Benchmark for wurtz-stannite Li2CdGeS4

### Volume
| source | value | notes |
|---|---|---|
| vdW-DF2 | 22.78 Å³/atom | calculated |
| rVV10 | 21.59 Å³/atom | calculated |
| r2SCAN+D3 | 20.84 Å³/atom | calculated |
| B3LYP | 22.17 Å³/atom | calculated |
| SCAN | 21.18 Å³/atom | calculated |
| DFT (PBEsol) | 20.91 Å³/atom | calculated |
| DFT (PBE) | 21.83 Å³/atom | calculated |
| r2SCANh | 21.25 Å³/atom | calculated |
| PBE0 | 21.32 Å³/atom | calculated |
| hybrid DFT (HSE06) | 21.34 Å³/atom | calculated |
| LAK | 21.8 Å³/atom | calculated |
| DFT (LDA) | 20.04 Å³/atom | calculated |
| revPBE+D3 | 20.26 Å³/atom | calculated |
| DFT (r2SCAN) | 21.33 Å³/atom | calculated |
| expt. | 21.10 Å³/atom | 296 K, diffraction |

### Band gap
| source | value | notes |
|---|---|---|
| HLE17, on the r2SCAN structure | 3.05 eV | calculated |
| HSE06 with spin-orbit coupling, on the r2SCAN structure | 3.45 eV | calculated |
| B3LYP | 3.57 eV | calculated |
| HISS, on the r2SCAN structure | 3.98 eV | calculated |
| DFT (r2SCAN) | 2.83 eV | calculated |
| G₀W₀@r2SCAN, plus r2SCAN's shift by spin-orbit coupling, on the r2SCAN structure | 4.08 eV | calculated |
| DFT (PBE) | 2.25 eV | calculated |
| DFT (LDA) | 2.16 eV | calculated |
| PBE0 | 4.16 eV | calculated |
| G₀W₀@r2SCAN, on the r2SCAN structure | 4.09 eV | calculated |
| PBEsol with ACBN0's U's, on the r2SCAN structure | 3.44 eV | calculated |
| mBJ | 3.68 eV | calculated |
| hybrid DFT (HSE06) | 3.47 eV | calculated |
| DFT (PBEsol) | 2.28 eV | calculated |
| expt. | 3.15 eV | optical gap, powder, direct, diffuse reflectance |
| expt. | 3.1 eV | powder, diffuse reflectance |